First-principles data

| Formula | Space group | Case | Theory | Remark | Result | experiment |
|---|---|---|---|---|---|---|
| Ca3Ag3AsP2 | P-6 | - | PBEsol | - | unit-cell edge length a 6.989 angstrom; length of lattice vector c 4.178 angstrom; ρ_calc 5.456 g/cc; mean distance to the closest neighbouring atom 2.737 angstrom | - |
| PTaO4 | Cmmm | - | PBEsol | - | E_form -2.07 eV/atom | - |
| TaRuSe4 | P2_1/c | - | PBE | - | density of states N(E) averaged over approximately EF ± 0.4 eV 0.599 states/eV per atom | - |
| Na4SeSO8 | F222 | -3.6% axial strain along [100] at fixed cross-section | PBEsol | - | conduction-band effective mass 0.66 mₑ | - |
| Pd3Au3Sn2 | Pmm2 | under 12 GPa pressure | r2SCAN | - | atomic volume 16.2 Å3/atom | - |
| HInO2 | Pmn2_1 | -2.4% biaxial strain parallel to (001) | PBE0@PBE | - | computed lowest direct bandgap 4.124 eV | HInO2 (Pmn21): optical gap = 3.7 eV (at an unstated temperature, by diffuse reflectance, on a powder) |
| HfTiO4 (hafnium titanate) | R-3m | under 10 GPa pressure | MACE-MPA-0 (machine-learned potential) | - | atomic volume 9.8 Å3/atom | - |
| SnZrS4 | P-3m1 | - | LDA | - | computed lowest direct bandgap 1.461 eV | - |
| Zr2Ga3Al3 | I-4m2 | -0.8% biaxial strain in the (001) plane | PBEsol | - | computed electronic band gap 0.00 eV | - |
| 4H-carborundum | - | ε_biax = +2% in the (0001) plane, all other strains zero | GLLB-SC | doubtful: the result may have an error that comes from the set-up or the analysis | conduction-band effective mass 0.36 mₑ | unstrained SiC (4H, P63mc): electron mass = 0.36 m_e (300 K) |
| AuAg3In2 | P-6m2 | in the AuCu3In2 lattice | revPBE | - | density of states N(E) averaged over approximately EF ± 0.2 eV 0.179 states/eV per atom | - |
| La2Mn2O3Se2 | I4/mmm | spins ferromagnetic | PBEsol | - | density of states N(E) averaged over approximately EF ± 0.2 eV 0.257 states/eV per atom; spin polarization around the Fermi energy 35.85 %; highest spin magnetic moment among all atomic sites 3.783 μ_B | La2Mn2O3Se2 (I4/mmm): ordered moment = 4.15 μB (for Mn, at 6 K, by neutron powder diffraction) |
| Al3FeCo2Ni2 | I4mm | under uniaxial strain of +1.6% in the [100] direction | PBE | - | net spin moment 0.62 μB per atom | - |
| Cs2PdF6 | Fm-3m | under uniaxial strain of +1% in the [111] direction | WC | - | atomic volume 18.9 Å3/atom | unstrained Cs2PdF6 (Fm-3m): volume = 20.25 Å³/atom (diffraction) |
| fluorite cadmium(II) fluoride | - | - | r²SCAN+D4 | - | static relative permittivity 7.8 | static permittivity = 8 (cubic fluorite, radio-frequency impedance) |
| ZrI4 (zirconium(IV) iodide) | P2/c | under uniaxial strain of +1.2% in the [100] direction | PET-OMAD-S+D3(BJ) (machine-learned potential) | - | atomic volume 35.6 Å3/atom | - |
| YH2Cl | P6/mmm | - | PBEsol | - | lowest zone-center optical phonon frequency (negative if imaginary) -39.63 cm-1 | - |
| AgCuAs2Se2 | Pmn21 | on the lattice of AgCuAs2S2 | PBE | - | mean distance to the closest neighbouring atom 2.377 angstrom; avg. NN distance at the Se site (4 neighbors) 2.439 angstrom | - |
| PtNi4 | C2/m | without spin polarization | PBEsol | - | total energy minus that of the run with ferromagnetic starting moments 44.11 meV per Ni atom | - |
| ScGaAl2N4 | Pm | - | WC | doubtful: it includes the strain energy of another functional's geometry | E_form -1.23 eV/atom | - |
| ScTaC2 | R-3m | - | r2SCAN | - | density of states N(E) averaged over approximately EF ± 0.4 eV 0.134 states/eV per atom | - |
| MgNi4S6 | R-3 | - | TPSS | doubtful: it includes the strain energy of another functional's geometry | E_form -0.40 eV/atom | - |
| Li5ZrNAs2 | P4/mmm | - | PBEsol | without LO-TO splitting | highest phonon wavenumber at q = 0 (without LO–TO splitting) 602 cm-1 | - |
| Zn4ZrSb2As2 | P4/mmm | -3% biaxial strain parallel to (001) | r2SCAN | doubtful | strain-induced change in total energy 16.48 meV per atom | - |
| RuCoB2 | I-4m2 | in the FeCoB2 lattice | PBEsol | - | mean distance to the closest neighbouring atom 1.892 angstrom; avg. NN distance at the Ru site (7 neighbors) 2.179 angstrom | - |
| SrCdPb2S6 | I-42m | - | SevenNet-l3i5 (machine-learned potential) | - | lowest zone-center optical phonon frequency (negative if imaginary) -148.7 cm-1 | - |
| In3AlO6 | R3 | ε_biax = +2.4% in the (10-10) plane, all other strains zero | PBE0@PBE | - | computed lowest direct bandgap 3.485 eV | - |
| cubic perovskite BZO | - | - | WC | - | computed electronic band gap 3.16 eV | band gap = 5.0 eV (perovskite, powder, optical spectroscopy) |
| CuPt-type InAlP2 | - | - | revPBE+D3 | doubtful: it includes the strain energy of another functional's geometry | E_form -0.44 eV/atom | - |
| NaCl-type silver(I) chloride | - | P21/m starting geometry | GFN1-xTB (tight binding) | - | energy relative to the rock-salt phase 0.02 meV per atom | - |
| MnFeNi2 | Pmmm | +1.6% biaxial strain parallel to (001) | SevenNet-0 (machine-learned potential) | not the ground state | atomic volume 11.6 Å3/atom | - |
| WMoGe2Si2 | Amm2 | - | PBE | - | atomic volume 14.5 Å3/atom | - |